Calculated properties

According to PBEsol, delafossite copper gallium oxide (remark: without LO-TO splitting) has a maximum zone-center phonon frequency (no LO-TO splitting) of 705 cm^-1. In the lab, it shows a highest zone-centre phonon of 729 cm⁻¹ (rhombohedral delafossite, Raman spectroscopy).
According to WC, InGa₃Al₂P₆ (space group Pmm2) has a directionally averaged hole effective mass (harmonic mean) of 0.375 m_0.
At the HSE06+D3(BJ) level, La₃HF₂Cl₆ (space group Cm) shows a K0 of 35 GPa.
According to PBEsol on HSE06 bands + SOC, MgZnSSe (space group Pmm2) ((001)-plane biaxial strain: +2%) (remark: doubtful) has a direction-averaged μe at 300 K of 322.9 cm²/Vs, a mean μe in the strained plane at 300 K of 321.7 cm²/Vs, an electron drift mobility at 300 K, perpendicular to the strain plane of 325.3 cm²/Vs, a direction-averaged hole drift mobility at 300 K of 25.32 cm²/Vs, a mean in-plane hole mobility at 300 K (plane of strain) of 25.54 cm²/Vs and a μp normal to the strained plane at 300 K of 24.89 cm²/Vs.
According to PBEsol, LiCuSi₄P₆ (space group Cm) has an atomic volume of 18.1 Å³ per atom.
At the PET-OMat-S+D3(BJ) (machine-learned potential) level, CaBaSe₂ (space group R3̄m) shows an atomic volume of 30.4 Å³ per atom.
At the HSE06 level, B₃N₂P (space group I4̄m2) (under 5 GPa) shows a computed electronic band gap of 2.37 eV.
According to LAK, W₂TiS₅Te (space group Cm) (remark: doubtful: it includes the strain energy of another functional's geometry) has a ΔHf of -0.84 eV per atom.
At the r²SCAN level, La₄Ti₃O₁₂ (space group R3̄) ((0001)-plane biaxial strain: +2.25%) shows an energy difference ΔE with respect to the unstrained lattice of 13.11 meV per atom and a mean in-plane stress σ∥ (positive = tensile) of 7.406 GPa.
At the r²SCAN level, La₂RhSe (space group P4/mmm) shows a N(E) within ~0.2 eV of EF of 0.746 states/eV per atom and an average vF of 4.220 10⁵ m/s.
At the HSE03 level, W₂TiMoTe₈ (space group Pmm2) shows a computed electronic band gap of 0.00 eV.
According to r²SCAN, RbVBr₃ (space group P6₃/mmc) (remark: not the ground state) has a max. atomic spin moment ms of 2.696 μB. Measurements on it find an ordered moment of 1.53 μB (for V, neutron diffraction).